Simulation summary

crystal, symmetry, system, functional, remark, result, lab value
Pb₃Sn₃S₂Te₄, "Pm, monoclinic", -, DFT (PBEsol), -, E_f -0.4 eV/atom, -
SnNi₆Sb, "P6̄m2, hexagonal", "(1,1) superlattice", r²SCAN-L, doubtful: it includes the strain energy of another functional's geometry, E_f -0.1 eV/atom, -
MoVGe₄, "Cmme, orthorhombic", "(2,2) superlattice", DFT (r2SCAN), -, cell volume per atom 15 Å³ per atom, -
Pd₂Pt₂W, "C2/m, monoclinic", -, MACE-MPA-0 (machine-learned potential), -, E_f -0.2 eV/atom, -
Ba3Ca3S5, Cm, 1 + 1 superlattice, DFT (PBEsol), -, cell volume per atom 29 Å³ per atom, -
In₂Mg₄CaSrO₂, "P4/mmm, tetragonal", "(2,2) superlattice", DFT (PBEsol), -, D(E) averaged from about 0.4 eV below to about 0.4 eV above EF 0.347 states/eV per atom, -
Zr₂Hf₂C₂SeS, "P6̄m2, hexagonal", "(1,1) superlattice", hybrid DFT (HSE06), -, E_f -1.4 eV/atom, -
ω-Ta, "P6/mmm, hexagonal", -, MACE-MPA-0 (machine-learned potential), -, cell volume per atom 19 Å³ per atom, Ta (P-421m): volume = 18.34 Å³/atom (diffraction)